[vdW-DF-cx] La2Te5 (P21/m), P replacing Te (P_Te) (site 5 of 5), 1 in 20: mean density of states in a window of roughly ±0.4 eV centred on EF = 0.246 states/eV per atom
[LDA] (11-20)-oriented Ni3PdCo surface (R3m), 3.8 Å film: total magnetic moment per atom = 0.91 μB per atom
[r²SCAN] HfN (P63/mmc): lattice parameter a = 3.133 Å, c-axis length = 5.415 Å, density ρ = 13.89 g/cm3, mean NN distance = 2.259 Å, shortest interatomic distance d_min = 2.259 Å; vs lab value: HfN (Fm-3m): density = 13.7 g/cm³
[r2SCAN+D3(BJ)] PtTiSTe3 (P3m1), neutral Te vacancy (V_Te) (site 2 of 3), 24-atom cell: average outward movement of the atoms coordinating the defect site = 0.086 Å, largest atomic shift in the host crystal = 0.095 Å
[r²SCAN] Sn7Ge4Si3 (Cm): mean density of states in a window of roughly ±0.4 eV centred on EF = 0.090 states/eV per atom
[HSE06] PbFCl-type NdSF: total magnetic moment per atom = 1.00 μB per atom
[EV93] In7GaSe8 (P3m1), neutral In-on-Se antisite (site 7 of 8), 48-atom cell (remark: doubtful): total spin magnetic moment of the cell = 0.375 μ_B, highest spin moment of any atom = 0.024 μ_B
[SCAN+rVV10] EuC2 (I4/mmm): total magnetic moment per atom = 2.26 μB per atom; vs lab value: EuC2 (C2/c): saturation moment per atom = 2.233 μB (ceramic, 2.5 K, vibrating sample magnetometry up to 14 T)
[HSE06+D3(BJ)] Mo3WS4Se4 (P-6m2): theoretical maximum gap around the Fermi energy = 1.155 eV, theoretical gap between the highest occupied and lowest unoccupied levels = 1.155 eV
[PBEsol] Fr2HCl (R-3m), (11-20) surface, 14.2 Å film: theoretical direct gap Eg,dir = 2.434 eV
[AM05] CrCo2 (Cmcm), (010) surface, 12.8 Å film (remark: doubtful: it includes the strain energy of another functional's geometry): specific surface energy = 3.76 J m⁻²
[PET-MAD-S 1.6 (machine-learned potential)] Al2Ga2Sr3 (C2/m), Cd replacing Al (Cd_Al), 1 in 8: substitution energy = 0.14 eV